{"compound": "rhombohedral lithium sodium indium chloride (Li2NaInCl6)", "space_group": "R3", "system": "-0.8% biaxial strain parallel to (10-10)", "method": "GGA-PBEsol", "V/N [Å³ per atom]": 21.5}
{"compound": "monoclinic calcium tantalum oxide (Ca3TaO4)", "space_group": "P2/c", "method": "HISS", "V/N [Å³ per atom]": 12.4}
{"compound": "orthorhombic indium vanadium oxide (InVO4)", "space_group": "Cmcm", "experiment": "volume 13.53 Å³/atom (diffraction)", "method": "r²SCAN", "V/N [Å³ per atom]": 13.6}
{"compound": "hexagonal ordered Mg0.75Zn0.25O", "space_group": "P-6m2", "system": "+0.75% biaxial strain parallel to (0001)", "method": "PET-OMat-S (machine-learned potential)", "V/N [Å³ per atom]": 11.6}